When Y4C7 [P21/c] is calculated with r2SCAN meta-GGA, the volume per atom is 14.5 Å^3/atom.
When MgSbF5 [P21/c] (start: r²SCAN) is calculated with G0W0@r²SCAN, the G0W0-corrected r2SCAN minimum direct band gap is 7.66 eV and the ΔEg (direct minus fundamental, G0W0 from r²SCAN) is 0.00 eV.
We ran r2SCAN meta-GGA on double perovskite calcium magnesium tungstate(111) surface and found that its surface energy per unit area is 1.28 J/m2.
When ScPrS3(121) surface [Pnma] is calculated with r2SCAN meta-GGA, the surface energy per unit area is 0.74 J/m2.
When 3R-silver indium oxide is calculated with HSE06 hybrid DFT, the calculated minimum direct band gap is 2.54 eV, the calculated SOC-corrected band gap is 1.62 eV, the mass density is 7.14 g cm⁻³ and the E_hull (compound itself excluded from the hull) is -30 meV/atom. In experiments on it, the smallest direct gap is 3.0 eV (3-layer polytype, powder, diffuse reflectance) and the band gap is 1.9 eV (α, delafossite).
When Sn2CuCoZr2 [P3m1] is calculated with r2SCAN meta-GGA, the elongation of the crystal's equilibrium form is 1, the flatness of the equilibrium crystal habit is 1.125, the area fraction of the dominant facet family in the Wulff shape is 32 %, the ⟨γ⟩_Wulff is 1.66 J/m2, the formation energy of a 5 nm nanoparticle is -0.221 eV/atom and the sphericity of the Wulff shape is 0.95.
When ZnAg2SiTe4 [I-4] is calculated with r²SCAN with spin-orbit coupling, the r²SCAN-calculated overall uniaxial share of spin polarisation at the valence band edge is 50 %, the CB-edge spin splitting Δc from r2SCAN is 0.000 meV, the linear-in-k spin-splitting parameter of the conduction band edge from r²SCAN is 0.05 eV Å, the Rashba contribution to the spin texture at the conduction band edge (r2SCAN) is 0.00 % and the valley splitting at the valence band maximum (r2SCAN) is 0.000 meV.
We ran r2SCAN meta-GGA on La4AsTe3 [Cmmm] and found that its net spin moment is 0.00 Bohr magnetons per atom.
We ran HSE06 hybrid DFT on Sr6MgHf(BO3)6 [R-3] and found that its calculated bandgap is 6.67 eV.
We ran RPBE on the (121) surface of RuRh4 [I4/m] (slab: large) and found that its DFT-RPBE CO adsorption energy is -1.693 eV.
We ran r2SCAN meta-GGA on Ta6V3Ni3C2 [Imm2] and found that its ΔEf is -0.44 eV/atom.
When β-gallium(III) selenide(100) surface is calculated with r2SCAN meta-GGA (remark: may be polar), the surface energy per unit area is 0.47 J/m2.
When hieratite (potassium fluorosilicate) is calculated with HSE06 hybrid DFT, the calculated minimum direct band gap is 10.14 eV. Experiment gives it an optical gap of 9.6 eV (powder, 7.3 K, exciton peak in synchrotron VUV luminescence excitation spectrum).
When VHfO4(010) surface [P2/c] (on: anion) is calculated with r²SCAN+U, the E_ads(H) on an anion is -0.91 eV.
We ran r2SCAN meta-GGA on InPdSc2(102) surface [P4/mmm] and found that its surface energy per unit area is 1.12 J/m2.
We ran r²SCAN+D4 on HfGe16Si15S48 [P1] and found that its mass density is 2.89 g cm⁻³ and its E_hull (compound itself excluded from the hull) is 41 meV/atom.
When Sr2AsBr [R-3m] is calculated with HSE06 hybrid DFT, the calculated bandgap is 2.08 eV.
We ran r2SCAN meta-GGA on NiMn3Zr2 [R-3m] and found that its net spin moment is 1.23 Bohr magnetons per atom.
When Ca2K2Si2O7 [C2/m] is calculated with r²SCAN+rVV10, the ΔEf is -3.02 eV/atom.
We ran r²SCAN+U+rVV10 on CrMnSeO6 [P21212] and found that its interlayer sliding barrier is 15.78 meV/Å² and its energy barrier for interlayer sliding at the more resistant gap if two exist is 15.78 meV/Å².
We ran BEEF-vdW, on RPBE's structures on the (111) surface of Cu3As [Pm-3m] and found that its adsorption energy ΔE_S calculated with the BEEF-vdW functional is -1.20 eV.
We ran r2SCAN meta-GGA on Mn5Ga3 [Cmmm] and found that its volume per atom is 14.2 Å^3/atom.
We ran r2SCAN meta-GGA on the point defect V(Ag)^× in kravtsovite (Ag2PdS) and found that its change in total supercell magnetisation on introducing a vacancy is 0.00 Bohr magnetons.
We ran r2SCAN meta-GGA on Zn3Rb2S4(001) surface [Ibam] (remark: may be polar) and found that its surface energy per unit area is 1.08 J/m2.
When Sn2Na2Ge2O7 [P-3] is calculated with r2SCAN meta-GGA, the calculated bandgap is 2.30 eV.
When UCr2O6 [P-31m] is calculated with r²SCAN+U, the maximum on-site magnetic moment is 2.36 Bohr magnetons, the volume magnetization μ0M is 0.00 T and the energy of the lowest non-ferromagnetic order relative to the ferromagnetic state is -39 meV per magnetic atom.
When Tl5Ho4 [P63/mcm] is calculated with r2SCAN meta-GGA, the volume per atom is 26.7 Å^3/atom.
When AgSbSe [Pnma] is calculated with HSE06 with spin-orbit coupling, the Eg (HSE06+SOC) is 0.47 eV and the E_inv (HSE06, negative for inverted bands) is 0.47 eV.
When Sc4TlSe3 [Cmmm] is calculated with r2SCAN meta-GGA, the volume per atom is 21.7 Å^3/atom.
When HeY2O3 [Ia-3] (no spin) is calculated with r2SCAN meta-GGA, the ΔEf is -3.12 eV/atom.
We ran r2SCAN meta-GGA on NbHf7N8(100) surface [Fm-3m] and found that its surface energy per unit area is 1.62 J/m2.
We ran r2SCAN meta-GGA on GaRh4Mg2Ge [P4/mmm] and found that its bulk modulus is 179 GPa.